Calculated properties

- strontium silver arsenide (SrAgAs) (space group #194): PET-MAD-S 1.6 (machine-learned potential) Debye temperature from elastic constants 267.4 K [measured: Debye temperature = 220 K (single crystal, calorimetric, low-temperature Cp/T fit with T^3 and T^5 terms)]
- Be1 Cd3 Se2 Te2 (space group #25): r²SCAN Debye temperature from elastic constants 198.3 K
- magnesium lithium lead sulfide (MgLi₂PbS₄) (space group #121): PBEsol+D3(BJ) Debye temperature from elastic constants 234.3 K
- Al1 Au1 Se4 Si1 (space group #82): HISS Debye temperature from elastic constants 243.7 K
- cadmium tungsten nitride (CdWN₂) (space group #194), same cell size and shape as ZnWN₂: r²SCAN Debye temperature from elastic constants 558.1 K
- niobium boride (Nb₃B₄) (space group #71): GGA-PBEsol Debye temperature from elastic constants 818.5 K
- francium cesium silver antimonide (FrCs₂Ag₃Sb₂) (space group #166): r²SCAN Debye temperature from elastic constants 111.6 K
- AgIrPt4Al8 (space group P2/m): r²SCAN Debye temperature from elastic constants 367.8 K
- As3 La6 P1 Se2 (space group #12): r²SCAN Debye temperature from elastic constants 287.8 K
- Ti-Al compound TiAl₇ (space group #225): r²SCAN (remark: doubtful) Debye temperature from elastic constants 477.5 K
- indium thallium hydride (InTlH₆) (space group #225): GGA-PBEsol Debye temperature from elastic constants 291.7 K
- As2 B1 Ga1 (space group #115): PBEsol+D3(BJ) Debye temperature from elastic constants 444.2 K